First-principles data

Zn₂SSe [P3m1], biaxially strained by +1.2% in the (0001) plane; PBEsol; calculated smallest direct gap: 1.388 eV
alpha-GeSe [Pnma], -0.75% uniaxial strain along [001]; GW (G₀W₀@PBE); calculated smallest direct gap: 1.159 eV; vs measured: unstrained GeSe (Pnma): smallest direct gap = 1.15 eV (single crystal, room-temperature absorption)
Zn₄CdMg₃O₈ [Pm], under +4.5% shear between [001] and [010]; PBE; calculated smallest direct gap: 1.215 eV
GaIn₃Se₃S [P3m1], biaxially strained by +1% in the (0001) plane; LDA; calculated smallest direct gap: 0.209 eV